Simulation summary

Crystal	Space group	Case	Theory	Remark	Result	experiment
tantalum manganese silicide (TaMn2Si)	Fm-3m, no. 225	(110)-oriented surface, 4.1 Å film	PBEsol+SOC	-	surface energy per unit area 2.56 J m-2	-
La3Pt2CuIn3 intermetallic	P-62m, no. 189	-	GGA-PBEsol	-	N(E) within ~0.4 eV of E_F 0.581 states/eV per atom	-
anti-Ruddlesden-Popper Na4OI2 (100) surface	-	11.6 Å film	MS-PBEl	doubtful: it includes the strain energy of another functional's geometry	surface energy per unit area 0.22 J m-2	-
potassium manganese chloride (KMnCl3)	P4/mbm, no. 127	-	BLYP	not the ground state	CBM effective mass 1.64 mₑ	-
yttrium gallium oxide (Y6Ga2O)	Fm-3m, no. 225	-	GGA-PBEsol	-	volume per atom 22.9 Å³/atom	-
BaCa3Al8	R3m	neutral Ba-on-Ca antisite (next to 12 Al, 3 Ba and 1 Ca), 48-atom cell, from the pure elements	mBEEF	doubtful: it includes the strain energy of another functional's geometry	defect formation enthalpy ΔH_f 0.30 eV	-
hafnium selenide (Hf4Se)	-	(100) slab, about 8 Å thick, with Sn for the outermost Hf	DFT-LDA	-	N(E) within ~0.2 eV of E_F 0.983 states/eV per atom	-
Hf3Ru2Pd intermetallic	-	(101) slab, about 12 Å thick ({310} on the underlying cubic axes), with Co for the outermost Ru	GGA-PBEsol	-	mean distance to the closest neighbouring atom 2.673 Å; geometric thickness (center to center of the outermost atoms) 10.67 Å; distance from a substituted site to the nearest host atom in the film 2.479 Å	-
tin sulfide (SnS)	I4/m, no. 87	-	HSE06 hybrid DFT	-	calculated band gap 1.79 eV	SnS (alpha-SnS, orthorhombic Pnma): band gap = 1.05 eV
W2NbS3Te3	Cm, no. 8	nanosheet, 1 layer	r2SCAN+rVV10	-	mean distance to the closest neighbouring atom 2.507 Å; geometric thickness (center to center of the outermost atoms) 3.846 Å; lattice parameter a 3.418 Å; b-axis lattice constant 17.66 Å	-
hafnium aluminum nitride (Hf6Al2N)	Fm-3m, no. 225	neutral interstitial C, 36-atom cell	GGA-PBEsol	-	N(E) within ~0.4 eV of E_F 0.690 states/eV per atom	-
Zr2ZnIn	P4/mmm	-	SG4	-	N(E) within ~0.4 eV of E_F 0.832 states/eV per atom	-
GaAl2P2As	I-4m2	-	GGA-PBEsol	-	K_0 81 GPa	-
strontium zirconium oxide (Sr2ZrO4)	Pbam, no. 55	S substitutional on O (5-fold site), 1 in 16	HISS	-	calculated max. energy gap near E_F 5.084 eV; calculated energy gap between occupied and unoccupied states 5.084 eV	-
ordered Sn0.5Si1.5S3	R3, no. 146	-	r2SCAN+rVV10	-	CBM effective mass 0.70 mₑ	-
Cs2NaWF6	Fm-3m	Rb substituting for Cs, 1 in 6	r2SCAN meta-GGA	-	lattice parameter a 8.773 Å; ⟨d⟩ from the doped site to its 12 NNs 3.022 Å; relative change in volume per atom -1.431 %	-
calcium zinc gallium silicide (CaZn2GaSi)	I-4m2, no. 119	(100)-oriented surface, 8.0 Å film	GGA-PBEsol	doubtful	N(E) within ~0.2 eV of E_F 0.312 states/eV per atom	-
Fe3AlGe	-	(10-11) film, about 8 Å thick (on the ordered crystal's own axes), with Ga for the outermost Al	GGA-PBEsol	-	mean distance to the closest neighbouring atom 2.397 Å; geometric thickness (center to center of the outermost atoms) 7.513 Å; distance from a substituted site to the nearest host atom in the film 2.468 Å	-
YPt2Cu intermetallic	P4/mmm, no. 123	neutral antisite Cu on the Y sublattice, 32-atom cell, from the pure elements	HSE06 hybrid DFT	doubtful: it includes the strain energy of another functional's geometry	defect formation enthalpy ΔH_f 2.87 eV	-
yttrium copper telluride (Y2CuTe)	P21/m, no. 11	Li substitutional on Cu, 1 in 8	r2SCAN meta-GGA	-	lattice parameter a 4.128 Å; b-axis lattice constant 4.371 Å; cell length c 11.67 Å; ⟨d⟩ from the doped site to its 9 NNs 3.071 Å; relative change in volume per atom 1.415 %	-
2H-SiC	-	-	r2SCAN meta-GGA	-	Voigt–Reuss–Hill shear modulus 202.4 GPa; Hill-averaged Young's modulus 468.4 GPa; elastic stiffness c11 535.3 GPa; elastic stiffness c12 105.9 GPa; elastic stiffness c13 47.41 GPa; elastic stiffness c33 577.3 GPa	SiC (phase not stated): shear modulus = 181 GPa (sublimed, 3.157 g/cm3), Young's modulus = 470 GPa (whisker)
Y2PtSi	P21/m	(001) surface, 14.6 Å film	r2SCAN+SOC	-	N(E) within ~0.2 eV of E_F 0.338 states/eV per atom	-
In2Si2O7	Fd-3m, no. 227	Cd substitutional on Si, 1 in 8	HSE06 hybrid DFT	-	calculated max. energy gap near E_F 2.317 eV; calculated energy gap between occupied and unoccupied states 0.926 eV; net spin magnetisation per cell 2 μ_B; maximum atom-resolved spin moment 0.246 μ_B	-
Mg7In2Ga2 intermetallic	C2/m, no. 12	(100)-oriented surface, 10.3 Å film	HSE06 hybrid DFT	doubtful	N(E) within ~0.2 eV of E_F 0.357 states/eV per atom	-